Relaxed structures from a DFT study of Pt on Ta's site in Ta3N5 (Cmcm)

They can include metastable forms and reference structures, such as a clean host or a free molecule. Learned potentials proposed many of the starting structures, and made any amorphous part.

A periodic cell (N100PtTa59, charge +3), relaxed in r2SCAN:
160
Lattice="5.8084 -5.1308 10.2984 5.8084 -5.1308 -10.2984 13.553 5.1308 0" pbc="T T T"
Ta 15.496 -1.368 -9.692
N 13.557 -1.948 -9.543
N 5.815 -4.659 -9.053
Ta 9.669 -3.102 -7.705
Ta 13.522 -3.122 -7.743
N 15.472 -2.454 -7.744
N 11.602 -2.42 -7.74
N 13.548 -4.66 -6.386
N 9.708 -4.639 -6.374
N 5.817 -4.639 -6.291
N 15.584 0.465 -6.341
N 21.324 -1.92 -5.955
Ta 19.364 -1.44 -6.048
N 9.677 -1.952 -5.918
N 13.527 -1.991 -5.942
N 17.398 -1.946 -5.941
Ta 9.697 -6.476 -5.754
Ta 7.749 -1.353 -5.764
Ta 11.606 -1.365 -5.773
Ta 15.445 -1.398 -5.781
Ta 13.532 -3.768 -4.543
Ta 9.66 -3.748 -4.529
Ta 17.431 -3.686 -4.528
Pt 5.754 -3.641 -4.502
Ta 15.303 1.323 -4.477
N 15.495 -3.181 -4.403
N 7.771 -3.102 -4.402
N 11.615 -3.14 -4.401
N 19.362 -2.825 -4.406
N 13.499 1.913 -4.39
N 17.536 0.599 -3.997
N 9.67 -5.607 -3.926
N 13.541 -5.615 -3.925
N 15.175 -0.556 -3.937
N 11.571 -0.473 -3.932
N 7.785 -0.442 -3.926
N 18.357 -0.177 -3.618
N 15.602 2.437 -2.728
N 11.612 -7.84 -2.576
Ta 9.676 -7.137 -2.568
Ta 13.548 -7.136 -2.574
N 9.689 -2.68 -2.578
N 13.539 -2.748 -2.575
N 17.393 -2.745 -2.554
N 5.754 -2.595 -2.624
Ta 7.749 -1.992 -2.625
Ta 11.611 -2.01 -2.591
Ta 15.434 -2.039 -2.578
N 11.631 2.499 -2.587
Ta 13.561 3.14 -2.575
N 21.28 -2.662 -2.55
Ta 3.907 -1.812 -2.46
Ta 19.323 -2.054 -2.401
N 19.411 -0.463 -1.258
N 9.684 -5.601 -1.229
N 13.536 -5.61 -1.217
N 17.389 -5.596 -1.216
N 21.318 -5.586 -1.218
N 7.738 -0.454 -1.242
N 11.656 -0.461 -1.246
N 15.561 -0.487 -1.244
N 3.879 -0.426 -1.181
N 9.69 -8.283 -0.758
N 13.552 -8.275 -0.757
N 19.352 -3.166 -0.762
N 7.729 -3.138 -0.803
N 11.605 -3.137 -0.761
N 9.695 1.99 -0.785
N 13.607 1.984 -0.814
N 3.883 -3.131 -0.744
N 15.464 -3.15 -0.731
Ta 11.634 1.388 -0.65
Ta 11.633 -8.861 -0.6
Ta 13.524 -3.761 -0.612
Ta 17.37 -3.767 -0.599
Ta 5.818 -3.724 -0.606
Ta 9.671 -3.738 -0.637
Ta 21.338 -3.749 -0.591
Ta 15.537 1.349 -0.619
Ta 7.747 1.395 -0.642
Ta 9.684 -6.469 0.609
Ta 13.531 -6.477 0.635
Ta 17.433 -6.484 0.633
Ta 11.628 -1.353 0.596
Ta 15.498 -1.38 0.619
Ta 7.744 -1.337 0.581
Ta 13.566 3.773 0.565
N 9.677 -1.944 0.733
Ta 3.878 -1.359 0.679
Ta 19.383 -1.366 0.671
N 11.637 3.171 0.746
N 11.608 -7.108 0.765
N 15.478 -7.094 0.761
N 5.817 -1.975 0.753
N 17.446 -1.962 0.775
N 21.309 -1.971 0.77
N 13.558 -1.947 0.761
N 15.498 3.175 0.771
N 5.826 -4.64 1.204
N 9.675 -4.617 1.215
N 13.522 -4.631 1.235
N 17.419 -4.636 1.243
N 21.306 -4.648 1.242
N 3.871 0.499 1.24
N 7.728 0.497 1.205
N 11.606 0.502 1.196
N 15.513 0.493 1.203
Ta 9.69 -3.056 2.534
Ta 11.553 1.998 2.549
Ta 11.625 -8.277 2.602
N 9.69 -7.545 2.567
N 13.534 -7.545 2.59
Ta 5.854 -3.109 2.581
Ta 13.54 -3.082 2.58
Ta 17.421 -3.089 2.591
Ta 21.336 -3.146 2.606
N 3.903 -2.441 2.559
N 7.754 -2.4 2.571
N 11.617 -2.385 2.567
N 15.495 -2.404 2.582
N 19.403 -2.415 2.591
Ta 15.558 2.011 2.555
N 13.557 2.709 2.553
N 5.872 -4.656 3.912
N 9.676 -4.595 3.882
N 13.525 -4.619 3.926
N 17.403 -4.628 3.927
N 11.615 0.51 3.921
N 15.479 0.533 3.931
N 11.587 -7.08 4.431
Ta 9.696 -6.396 4.386
N 5.814 -1.995 4.394
N 9.688 -1.999 4.42
N 13.552 -1.928 4.382
N 17.442 -1.925 4.395
N 21.372 -2.057 4.501
Ta 7.751 -1.368 4.531
Ta 19.39 -1.358 4.516
Ta 11.627 -1.328 4.545
Ta 15.485 -1.32 4.538
Ta 5.812 -3.753 5.779
Ta 17.355 -3.764 5.759
Ta 9.683 -3.735 5.795
Ta 13.541 -3.734 5.758
Ta 15.476 1.449 5.773
N 3.855 -3.159 5.915
N 7.744 -3.173 5.919
N 11.614 -3.143 5.92
N 15.472 -3.099 5.908
N 9.683 -5.686 6.283
N 19.369 -0.494 6.353
N 11.687 -0.428 6.374
N 15.416 -0.41 6.375
N 9.679 -2.701 7.72
N 13.551 -2.65 7.726
Ta 11.627 -1.977 7.718
Ta 15.485 -1.964 7.719
N 19.396 -0.462 9.056
N 11.619 -3.13 9.534
Ta 9.688 -3.667 9.732

A periodic cell (N100PtTa59, charge -3), relaxed in r2SCAN:
160
Lattice="5.8084 -5.1308 10.2984 5.8084 -5.1308 -10.2984 13.553 5.1308 0" pbc="T T T"
Ta 15.489 -1.36 -9.68
N 13.551 -1.961 -9.536
N 5.936 -4.663 -9.174
Ta 9.655 -3.118 -7.73
Ta 13.543 -3.1 -7.718
N 11.615 -2.409 -7.726
N 15.477 -2.421 -7.729
N 18.835 0.307 -6.723
N 9.681 -4.645 -6.369
N 13.549 -4.65 -6.373
N 15.467 0.487 -6.382
N 21.295 -1.978 -5.964
N 5.845 -2.073 -5.932
N 9.679 -1.98 -5.913
N 13.551 -1.971 -5.899
N 17.393 -2.026 -5.895
Ta 9.668 -6.504 -5.791
Ta 11.61 -1.379 -5.767
Ta 15.485 -1.351 -5.764
Ta 19.322 -1.344 -5.824
Ta 7.744 -1.422 -5.693
Pt 6.244 -3.97 -5.087
Ta 9.686 -3.765 -4.503
Ta 13.557 -3.766 -4.526
Ta 17.434 -3.762 -4.529
Ta 15.517 1.4 -4.512
N 11.623 -3.154 -4.386
N 15.481 -3.175 -4.381
N 19.362 -3.22 -4.425
N 13.54 1.977 -4.406
N 3.805 -3.079 -4.346
N 7.825 -3.082 -4.229
N 19.675 -0.549 -4.025
N 9.686 -5.629 -3.936
N 13.556 -5.624 -3.931
N 7.746 -0.465 -3.886
N 11.623 -0.485 -3.921
N 15.52 -0.484 -3.927
Ta 19.413 -1.918 -2.674
N 11.622 -7.834 -2.604
Ta 9.682 -7.151 -2.598
Ta 13.568 -7.157 -2.582
N 13.564 -2.724 -2.568
N 17.445 -2.671 -2.602
N 21.312 -2.718 -2.596
Ta 3.907 -2.062 -2.62
Ta 11.63 -2.024 -2.562
Ta 15.508 -2.018 -2.591
N 11.603 2.4 -2.577
Ta 13.547 3.087 -2.588
N 9.734 -2.713 -2.526
Ta 7.726 -2.015 -2.511
N 15.442 2.391 -2.541
N 5.819 -2.483 -2.349
N 19.345 -0.45 -1.253
N 9.689 -5.617 -1.241
N 13.558 -5.627 -1.233
N 17.443 -5.611 -1.235
N 21.294 -5.614 -1.234
N 3.816 -0.481 -1.211
N 7.811 -0.46 -1.174
N 11.627 -0.492 -1.218
N 15.467 -0.495 -1.229
N 9.68 -8.301 -0.784
N 13.556 -8.294 -0.78
N 15.511 -3.173 -0.772
N 19.373 -3.14 -0.794
N 9.68 1.981 -0.752
Ta 11.618 -8.907 -0.666
Ta 5.806 -3.712 -0.66
Ta 17.459 -3.748 -0.651
N 3.849 -3.182 -0.743
N 7.781 -3.165 -0.713
N 11.649 -3.167 -0.733
N 13.53 1.958 -0.748
Ta 9.705 -3.767 -0.626
Ta 13.577 -3.785 -0.623
Ta 21.285 -3.751 -0.644
Ta 7.749 1.379 -0.598
Ta 11.607 1.358 -0.611
Ta 15.482 1.36 -0.629
Ta 9.686 -6.508 0.608
Ta 13.541 -6.535 0.637
Ta 17.421 -6.495 0.613
Ta 3.866 -1.368 0.598
Ta 7.765 -1.364 0.646
Ta 11.63 -1.389 0.627
Ta 15.492 -1.379 0.609
Ta 19.368 -1.35 0.577
Ta 13.55 3.74 0.586
N 11.604 -7.126 0.73
N 15.494 -7.099 0.75
N 17.435 -1.968 0.749
N 21.295 -1.969 0.739
N 9.701 -1.977 0.782
N 13.567 -1.988 0.775
N 5.814 -1.945 0.761
N 15.482 3.143 0.758
N 11.609 3.167 0.768
N 9.7 -4.665 1.225
N 13.564 -4.673 1.225
N 5.821 -4.645 1.218
N 17.444 -4.641 1.208
N 21.296 -4.64 1.214
N 3.875 0.48 1.23
N 11.599 0.47 1.224
N 15.489 0.46 1.221
N 7.742 0.493 1.252
N 13.554 -7.594 2.535
Ta 5.803 -3.122 2.549
N 13.537 2.617 2.545
Ta 11.554 -8.327 2.551
N 9.668 -7.527 2.562
Ta 9.692 -3.152 2.586
Ta 13.56 -3.154 2.583
Ta 17.434 -3.119 2.559
Ta 21.292 -3.115 2.568
N 7.756 -2.452 2.575
N 11.629 -2.467 2.578
N 15.497 -2.459 2.57
N 3.879 -2.444 2.561
N 19.366 -2.426 2.562
Ta 11.602 1.999 2.581
Ta 15.478 2.008 2.562
N 5.8 -4.656 3.912
N 9.731 -4.687 3.935
N 13.551 -4.686 3.94
N 17.422 -4.657 3.914
N 11.594 0.46 3.916
N 15.504 0.463 3.908
N 5.811 -1.97 4.375
N 9.684 -1.975 4.379
N 13.556 -1.975 4.376
N 17.425 -1.976 4.375
N 21.297 -1.962 4.377
Ta 7.744 -1.375 4.524
Ta 11.616 -1.38 4.534
Ta 15.49 -1.381 4.525
Ta 19.359 -1.377 4.524
Ta 9.695 -6.584 4.591
Ta 5.812 -3.77 5.746
Ta 9.691 -3.791 5.744
Ta 15.483 1.363 5.741
Ta 13.555 -3.782 5.761
Ta 17.427 -3.771 5.759
N 3.876 -3.168 5.884
N 7.755 -3.177 5.895
N 11.623 -3.174 5.911
N 15.49 -3.166 5.902
N 9.704 -5.606 6.402
N 11.609 -0.499 6.369
N 15.498 -0.49 6.366
N 19.37 -0.488 6.364
N 9.688 -2.696 7.72
N 13.558 -2.699 7.728
Ta 11.622 -2.024 7.72
Ta 15.489 -2.021 7.719
N 19.31 -0.507 9.035
N 11.619 -3.164 9.538
Ta 9.678 -3.776 9.672

A periodic cell (N100PtTa59, charge -2, atomic moments summing to 0.8 μB), relaxed in r2SCAN:
160
Lattice="5.8084 -5.1308 10.2984 5.8084 -5.1308 -10.2984 13.553 5.1308 0" pbc="T T T"
Ta 15.488 -1.361 -9.685
N 13.554 -1.966 -9.544
N 5.805 -4.64 -9.114
Ta 9.683 -3.107 -7.731
Ta 13.558 -3.111 -7.733
N 11.625 -2.429 -7.734
N 15.492 -2.426 -7.731
N 5.805 -4.695 -6.562
N 13.556 -4.65 -6.382
N 9.691 -4.65 -6.388
N 15.484 0.481 -6.388
N 5.809 -1.985 -5.879
N 9.705 -1.963 -5.931
N 13.563 -1.973 -5.92
N 17.432 -1.968 -5.913
N 21.29 -1.964 -5.915
Ta 9.673 -6.498 -5.778
Ta 11.63 -1.371 -5.768
Ta 15.5 -1.365 -5.775
Ta 7.761 -1.406 -5.738
Ta 19.361 -1.304 -5.733
Pt 5.81 -3.753 -4.648
Ta 9.694 -3.766 -4.537
Ta 13.563 -3.762 -4.539
Ta 17.437 -3.762 -4.534
Ta 15.48 1.365 -4.537
N 15.494 -3.164 -4.395
N 19.361 -3.192 -4.391
N 3.792 -3.13 -4.382
N 7.828 -3.131 -4.384
N 11.639 -3.144 -4.394
N 13.534 1.986 -4.396
N 9.681 -5.622 -3.934
N 13.554 -5.616 -3.932
N 7.77 -0.481 -3.907
N 11.623 -0.48 -3.923
N 15.49 -0.491 -3.93
N 19.363 -0.513 -3.911
N 11.617 -7.827 -2.588
Ta 13.558 -7.15 -2.582
Ta 9.677 -7.146 -2.589
N 9.711 -2.712 -2.559
N 13.563 -2.714 -2.574
N 17.423 -2.709 -2.576
N 21.3 -2.706 -2.579
Ta 3.882 -2.044 -2.592
Ta 7.743 -2.044 -2.594
Ta 11.625 -2.024 -2.576
Ta 15.498 -2.018 -2.584
Ta 19.363 -1.97 -2.609
N 11.606 2.421 -2.575
N 15.462 2.419 -2.559
Ta 13.552 3.108 -2.579
N 5.81 -2.605 -2.475
N 9.684 -5.612 -1.235
N 13.564 -5.613 -1.235
N 17.434 -5.613 -1.232
N 21.294 -5.611 -1.233
N 3.851 -0.484 -1.226
N 7.772 -0.485 -1.224
N 11.622 -0.486 -1.226
N 15.481 -0.484 -1.229
N 19.36 -0.47 -1.217
N 9.677 -8.289 -0.77
N 13.554 -8.29 -0.771
N 3.858 -3.165 -0.754
N 7.762 -3.165 -0.753
N 11.632 -3.161 -0.752
N 15.496 -3.159 -0.759
N 19.361 -3.152 -0.758
N 9.677 1.973 -0.762
N 13.539 1.969 -0.755
Ta 11.612 -8.893 -0.637
Ta 9.692 -3.763 -0.626
Ta 13.565 -3.764 -0.622
Ta 17.438 -3.755 -0.63
Ta 21.286 -3.752 -0.632
Ta 5.81 -3.739 -0.647
Ta 7.747 1.359 -0.625
Ta 11.611 1.366 -0.618
Ta 15.48 1.371 -0.625
Ta 9.684 -6.501 0.612
Ta 13.553 -6.504 0.613
Ta 17.427 -6.498 0.611
Ta 3.867 -1.368 0.607
Ta 7.752 -1.371 0.607
Ta 11.621 -1.373 0.619
Ta 15.487 -1.366 0.615
Ta 19.359 -1.353 0.613
Ta 13.547 3.763 0.609
N 11.618 -7.09 0.729
N 15.493 -7.099 0.753
N 5.81 -1.956 0.756
N 9.688 -1.973 0.765
N 13.555 -1.973 0.765
N 17.423 -1.965 0.758
N 21.295 -1.964 0.754
N 11.611 3.164 0.755
N 15.483 3.164 0.755
N 9.689 -4.652 1.224
N 13.56 -4.653 1.222
N 5.807 -4.64 1.231
N 17.425 -4.648 1.221
N 21.294 -4.642 1.218
N 3.87 0.485 1.221
N 7.747 0.482 1.224
N 11.609 0.481 1.223
N 15.48 0.482 1.224
Ta 11.614 -8.239 2.567
N 9.679 -7.542 2.571
N 13.557 -7.541 2.572
Ta 5.801 -3.112 2.559
Ta 9.68 -3.128 2.578
Ta 13.551 -3.129 2.579
Ta 17.423 -3.115 2.566
Ta 21.293 -3.105 2.567
N 3.868 -2.429 2.568
N 7.748 -2.439 2.572
N 11.619 -2.442 2.574
N 15.485 -2.438 2.571
N 19.355 -2.432 2.567
Ta 11.627 2.022 2.575
Ta 15.47 2.024 2.573
N 13.549 2.677 2.551
N 9.691 -4.663 3.93
N 13.541 -4.664 3.93
N 5.797 -4.645 3.919
N 17.433 -4.648 3.92
N 11.613 0.481 3.918
N 15.487 0.484 3.918
N 5.808 -1.966 4.382
N 9.682 -1.969 4.382
N 13.55 -1.968 4.383
N 17.415 -1.967 4.377
N 21.276 -1.962 4.367
Ta 7.742 -1.372 4.523
Ta 11.614 -1.368 4.529
Ta 15.483 -1.365 4.527
Ta 19.35 -1.366 4.528
Ta 9.664 -6.535 4.563
Ta 5.806 -3.761 5.757
Ta 9.681 -3.776 5.756
Ta 13.554 -3.778 5.757
Ta 17.422 -3.763 5.762
Ta 15.48 1.372 5.765
N 3.872 -3.165 5.901
N 7.747 -3.163 5.902
N 11.618 -3.17 5.908
N 15.485 -3.162 5.904
N 9.661 -5.611 6.391
N 11.614 -0.489 6.369
N 15.493 -0.486 6.369
N 19.36 -0.479 6.37
N 9.682 -2.697 7.72
N 13.552 -2.7 7.722
Ta 11.62 -2.022 7.72
Ta 15.487 -2.019 7.72
N 19.354 -0.485 9.055
N 11.618 -3.165 9.533
Ta 9.679 -3.771 9.672

A periodic cell (N100PtTa59, atomic moments summing to 0.8 μB), relaxed in r2SCAN with forces of up to 0.12 eV/Å left:
160
Lattice="5.8084 -5.1308 10.2984 5.8084 -5.1308 -10.2984 13.553 5.1308 0" pbc="T T T"
Ta 15.488 -1.368 -9.676
N 13.553 -1.972 -9.531
N 5.806 -4.646 -9.034
Ta 9.68 -3.114 -7.72
Ta 13.55 -3.118 -7.72
N 11.615 -2.437 -7.721
N 15.489 -2.436 -7.721
N 9.681 -4.657 -6.376
N 13.552 -4.655 -6.371
N 15.49 0.475 -6.374
N 5.804 -4.619 -6.344
N 5.808 -1.976 -5.862
N 9.687 -1.98 -5.902
N 13.553 -1.978 -5.906
N 17.423 -1.976 -5.907
N 21.3 -1.973 -5.908
Ta 9.683 -6.509 -5.771
Ta 7.761 -1.376 -5.757
Ta 11.62 -1.375 -5.761
Ta 15.489 -1.378 -5.769
Ta 19.362 -1.404 -5.72
Pt 5.809 -3.706 -4.582
Ta 9.681 -3.787 -4.526
Ta 13.551 -3.77 -4.526
Ta 17.421 -3.768 -4.522
Ta 15.488 1.344 -4.526
N 3.86 -3.176 -4.383
N 7.757 -3.177 -4.385
N 11.619 -3.169 -4.384
N 15.488 -3.171 -4.385
N 19.363 -3.151 -4.405
N 13.551 1.963 -4.379
N 9.693 -5.63 -3.924
N 13.55 -5.622 -3.919
N 7.778 -0.486 -3.917
N 11.622 -0.489 -3.919
N 15.48 -0.499 -3.923
N 19.365 -0.498 -3.926
N 11.618 -7.847 -2.562
Ta 9.681 -7.158 -2.568
Ta 13.556 -7.156 -2.569
N 5.809 -2.692 -2.58
N 9.684 -2.707 -2.577
N 13.554 -2.711 -2.569
N 17.425 -2.703 -2.574
N 21.3 -2.704 -2.573
Ta 3.878 -2.026 -2.578
Ta 7.746 -2.025 -2.579
Ta 11.622 -2.024 -2.572
Ta 15.497 -2.026 -2.568
Ta 19.366 -1.971 -2.589
N 11.616 2.426 -2.567
N 15.484 2.426 -2.574
Ta 13.556 3.11 -2.566
N 9.678 -5.615 -1.224
N 13.561 -5.615 -1.222
N 17.433 -5.616 -1.222
N 21.294 -5.616 -1.22
N 3.881 -0.485 -1.22
N 7.743 -0.486 -1.221
N 11.621 -0.485 -1.222
N 15.491 -0.485 -1.223
N 19.361 -0.475 -1.211
N 9.679 -8.294 -0.752
N 13.553 -8.295 -0.752
N 3.871 -3.158 -0.755
N 7.747 -3.158 -0.755
N 11.618 -3.162 -0.756
N 15.493 -3.163 -0.754
N 19.363 -3.153 -0.758
N 9.681 1.968 -0.754
N 13.553 1.974 -0.75
Ta 11.615 -8.891 -0.607
Ta 5.808 -3.755 -0.632
Ta 9.68 -3.761 -0.618
Ta 13.555 -3.761 -0.616
Ta 17.435 -3.76 -0.62
Ta 21.289 -3.76 -0.619
Ta 7.744 1.363 -0.614
Ta 11.616 1.365 -0.614
Ta 15.489 1.367 -0.617
Ta 9.675 -6.495 0.618
Ta 13.56 -6.496 0.618
Ta 17.428 -6.498 0.621
Ta 3.875 -1.369 0.621
Ta 7.745 -1.37 0.621
Ta 11.618 -1.371 0.621
Ta 15.49 -1.37 0.621
Ta 19.361 -1.368 0.627
Ta 13.553 3.757 0.634
N 11.617 -7.094 0.758
N 15.491 -7.101 0.767
N 5.809 -1.969 0.765
N 9.682 -1.973 0.766
N 13.554 -1.974 0.766
N 17.425 -1.971 0.768
N 21.297 -1.97 0.768
N 11.616 3.161 0.767
N 15.49 3.161 0.766
N 5.808 -4.649 1.231
N 9.678 -4.648 1.228
N 13.552 -4.649 1.229
N 17.428 -4.649 1.229
N 21.294 -4.648 1.229
N 3.868 0.482 1.231
N 7.744 0.481 1.231
N 11.617 0.48 1.229
N 15.488 0.481 1.228
Ta 11.613 -8.218 2.555
N 9.684 -7.545 2.583
N 13.549 -7.546 2.585
Ta 5.808 -3.119 2.573
Ta 9.68 -3.115 2.579
Ta 13.549 -3.115 2.58
Ta 17.422 -3.117 2.578
Ta 21.291 -3.114 2.578
N 3.874 -2.436 2.575
N 7.747 -2.435 2.578
N 11.619 -2.432 2.579
N 15.489 -2.433 2.579
N 19.363 -2.437 2.582
Ta 11.614 2.015 2.577
Ta 15.486 2.016 2.575
N 13.553 2.699 2.578
N 5.812 -4.655 3.93
N 9.694 -4.655 3.929
N 13.541 -4.655 3.93
N 17.422 -4.653 3.929
N 11.619 0.48 3.93
N 15.488 0.481 3.929
N 5.809 -1.979 4.393
N 9.681 -1.974 4.394
N 13.553 -1.973 4.393
N 17.424 -1.975 4.393
N 21.291 -1.981 4.397
Ta 9.664 -6.507 4.542
Ta 7.744 -1.375 4.534
Ta 11.617 -1.372 4.536
Ta 15.489 -1.371 4.535
Ta 19.358 -1.375 4.54
Ta 5.812 -3.769 5.772
Ta 9.682 -3.767 5.773
Ta 13.556 -3.766 5.772
Ta 17.426 -3.767 5.772
Ta 15.496 1.364 5.776
N 3.877 -3.171 5.914
N 7.746 -3.165 5.916
N 11.618 -3.168 5.917
N 15.49 -3.16 5.915
N 9.65 -5.617 6.381
N 11.619 -0.488 6.38
N 15.491 -0.486 6.38
N 19.361 -0.489 6.384
N 9.681 -2.705 7.73
N 13.554 -2.705 7.73
Ta 11.621 -2.023 7.731
Ta 15.493 -2.022 7.732
N 19.362 -0.482 9.095
N 11.617 -3.164 9.544
Ta 9.681 -3.767 9.685

A periodic cell (N100PtTa59, charge +2, atomic moments summing to 0.7 μB), relaxed in r2SCAN with forces of up to 0.40 eV/Å left:
160
Lattice="5.8084 -5.1308 10.2984 5.8084 -5.1308 -10.2984 13.553 5.1308 0" pbc="T T T"
Ta 15.494 -1.371 -9.695
N 13.556 -1.957 -9.549
N 5.808 -4.654 -9.054
N 15.469 -2.453 -7.752
Ta 9.674 -3.106 -7.707
Ta 13.527 -3.13 -7.746
N 11.608 -2.426 -7.743
N 13.548 -4.673 -6.386
N 9.703 -4.645 -6.372
N 15.531 0.444 -6.362
N 5.836 -4.619 -6.306
N 9.688 -1.957 -5.922
N 13.524 -2.014 -5.939
N 17.375 -1.989 -5.941
N 21.302 -1.92 -5.925
Ta 19.33 -1.409 -5.942
Ta 9.687 -6.486 -5.752
Ta 7.755 -1.358 -5.754
Ta 11.611 -1.367 -5.769
Ta 15.439 -1.412 -5.791
Ta 9.665 -3.756 -4.529
Ta 13.532 -3.781 -4.542
Ta 17.422 -3.716 -4.531
Pt 5.752 -3.632 -4.52
Ta 15.403 1.271 -4.468
N 15.487 -3.195 -4.392
N 7.786 -3.097 -4.402
N 11.616 -3.148 -4.393
N 19.352 -2.917 -4.399
N 13.549 1.906 -4.376
N 17.542 0.571 -4.093
N 9.671 -5.612 -3.922
N 13.538 -5.629 -3.925
N 15.155 -0.574 -3.934
N 11.594 -0.479 -3.927
N 7.778 -0.448 -3.916
N 18.452 -0.293 -3.856
N 15.597 2.43 -2.694
N 11.613 -7.843 -2.574
Ta 9.672 -7.141 -2.57
Ta 13.547 -7.149 -2.571
N 13.537 -2.759 -2.567
N 9.69 -2.686 -2.57
N 17.387 -2.738 -2.56
N 5.763 -2.619 -2.608
N 21.272 -2.646 -2.563
Ta 7.748 -2.005 -2.62
Ta 11.611 -2.018 -2.584
Ta 15.431 -2.047 -2.572
N 11.641 2.476 -2.583
Ta 13.583 3.117 -2.579
Ta 19.297 -2.02 -2.451
Ta 3.91 -1.847 -2.458
N 9.685 -5.603 -1.228
N 13.545 -5.618 -1.217
N 17.4 -5.604 -1.22
N 21.31 -5.593 -1.225
N 7.74 -0.465 -1.238
N 11.653 -0.471 -1.239
N 15.553 -0.493 -1.233
N 19.414 -0.461 -1.249
N 3.888 -0.442 -1.181
N 9.681 -8.289 -0.763
N 13.552 -8.287 -0.755
N 7.733 -3.142 -0.79
N 11.612 -3.146 -0.751
N 19.346 -3.147 -0.782
N 9.699 1.979 -0.781
N 13.604 1.976 -0.8
N 15.47 -3.159 -0.728
N 3.88 -3.133 -0.721
Ta 11.625 -8.871 -0.606
Ta 13.532 -3.77 -0.606
Ta 17.383 -3.768 -0.602
Ta 5.817 -3.734 -0.614
Ta 9.676 -3.742 -0.633
Ta 21.32 -3.75 -0.607
Ta 15.532 1.347 -0.608
Ta 7.752 1.384 -0.641
Ta 11.639 1.38 -0.643
Ta 9.684 -6.479 0.608
Ta 13.534 -6.486 0.635
Ta 17.434 -6.489 0.63
Ta 7.743 -1.35 0.587
Ta 11.632 -1.358 0.604
Ta 15.501 -1.377 0.626
Ta 13.561 3.777 0.58
N 9.681 -1.947 0.744
Ta 3.874 -1.37 0.687
Ta 19.384 -1.363 0.653
N 11.634 3.165 0.748
N 11.61 -7.105 0.759
N 15.482 -7.101 0.757
N 5.814 -1.971 0.77
N 13.562 -1.957 0.767
N 17.447 -1.964 0.778
N 21.307 -1.974 0.767
N 15.488 3.171 0.782
N 5.813 -4.642 1.214
N 9.676 -4.626 1.217
N 13.529 -4.641 1.241
N 17.426 -4.639 1.24
N 21.301 -4.65 1.227
N 3.868 0.493 1.242
N 7.731 0.489 1.206
N 11.623 0.496 1.206
N 15.495 0.49 1.22
Ta 9.688 -3.065 2.537
Ta 11.628 -8.268 2.599
N 9.688 -7.551 2.563
N 13.545 -7.545 2.586
Ta 21.329 -3.154 2.602
Ta 5.841 -3.119 2.586
Ta 13.553 -3.092 2.586
Ta 17.435 -3.095 2.595
N 3.886 -2.441 2.575
N 7.75 -2.415 2.572
N 11.623 -2.401 2.572
N 15.505 -2.414 2.59
N 19.407 -2.419 2.596
Ta 11.571 2.006 2.56
Ta 15.52 2.021 2.579
N 13.543 2.743 2.596
N 5.875 -4.67 3.922
N 9.673 -4.6 3.885
N 13.559 -4.624 3.931
N 17.427 -4.633 3.928
N 11.615 0.491 3.919
N 15.475 0.521 3.935
N 11.601 -7.05 4.412
Ta 9.707 -6.403 4.39
N 5.809 -1.998 4.399
N 9.688 -2.009 4.419
N 13.561 -1.937 4.39
N 17.457 -1.938 4.405
N 21.387 -2.077 4.496
Ta 7.746 -1.382 4.532
Ta 19.415 -1.385 4.533
Ta 11.629 -1.347 4.541
Ta 15.5 -1.335 4.541
Ta 5.812 -3.768 5.774
Ta 9.687 -3.754 5.797
Ta 17.402 -3.765 5.767
Ta 13.559 -3.741 5.762
Ta 15.472 1.429 5.783
N 3.856 -3.167 5.917
N 7.746 -3.185 5.922
N 11.621 -3.158 5.919
N 15.493 -3.117 5.911
N 9.685 -5.697 6.289
N 11.671 -0.453 6.375
N 19.38 -0.502 6.368
N 15.442 -0.431 6.378
N 9.682 -2.714 7.721
N 13.558 -2.663 7.725
Ta 11.63 -1.995 7.719
Ta 15.499 -1.985 7.72
N 19.395 -0.47 9.065
N 11.622 -3.143 9.535
Ta 9.688 -3.69 9.73

A periodic cell (N50PtTa29, charge +3), relaxed in HSE06 with forces of up to 0.53 eV/Å left:
80
Lattice="0 -10.2616 0 0 0 10.2984 -9.6807 -5.1308 0" pbc="T T T"
Ta -7.738 -11.622 0.588
Ta -3.881 -11.633 0.592
Ta -9.615 -6.489 0.61
Ta -5.746 -6.49 0.598
N -5.814 -12.25 0.746
Ta -1.92 -6.512 0.678
N -1.906 -1.975 0.736
N -9.661 -12.255 0.765
N -7.693 -7.103 0.754
N -3.836 -7.12 0.784
N -9.654 -14.918 1.214
N -7.678 -9.77 1.197
N -3.839 -9.788 1.211
N -5.838 -4.655 1.199
N -1.98 -4.636 1.225
Ta -7.621 -8.263 2.545
N -9.649 -7.518 2.533
Ta -2.002 -3.091 2.528
N -3.885 -2.444 2.546
Ta -9.652 -13.414 2.621
N -7.753 -12.688 2.582
Ta -3.81 -8.296 2.617
N -5.728 -7.611 2.589
N -1.898 -7.541 2.566
Ta -5.836 -3.127 2.554
N -7.76 -9.745 3.932
N -5.718 -4.662 3.906
N -1.865 -4.583 3.89
N -9.636 -14.912 4.018
N -3.769 -9.804 3.96
Ta -9.629 -6.577 4.246
N -7.68 -7.063 4.333
N -5.811 -12.257 4.354
N -0.013 -7.082 4.409
Ta -1.886 -6.368 4.418
N -1.941 -2 4.368
Ta -3.893 -11.66 4.52
Ta -7.731 -11.621 4.529
N -3.768 -7.192 4.489
Ta -5.739 -6.479 4.513
Ta -7.809 -8.841 5.737
Ta -4.059 -8.93 5.817
Pt -0.016 -8.767 5.791
Ta -5.82 -3.762 5.757
Ta -1.928 -3.667 5.787
N -7.686 -13.343 5.881
N -5.864 -8.354 5.911
N -9.669 -7.954 5.895
N -3.841 -3.172 5.899
N -1.777 -9.643 6.267
N -5.825 -5.636 6.335
N -1.891 -5.64 6.284
N -4.139 -10.811 6.356
N -7.816 -10.681 6.359
N -0.968 -10.402 6.649
N -3.744 -7.819 7.553
N -5.802 -12.988 7.71
Ta -3.914 -12.287 7.705
Ta -7.749 -12.245 7.655
N -7.718 -7.754 7.739
N -0.039 -7.718 7.659
Ta -5.78 -7.112 7.735
N -1.938 -2.755 7.737
Ta -1.885 -6.929 7.821
Ta -9.675 -7.173 7.892
N -9.621 -5.587 9.04
N -7.708 -10.723 9.065
N -3.803 -10.749 9.069
N -5.743 -5.613 9.07
N -1.888 -5.566 9.12
N -7.756 -13.386 9.487
N -9.649 -8.284 9.513
N -5.723 -8.291 9.483
N -1.908 -8.242 9.546
N -3.885 -3.154 9.547
Ta -9.665 -13.964 9.714
Ta -7.651 -8.892 9.657
Ta -3.801 -8.909 9.704
Ta -5.829 -3.741 9.671
Ta -1.98 -3.694 9.723
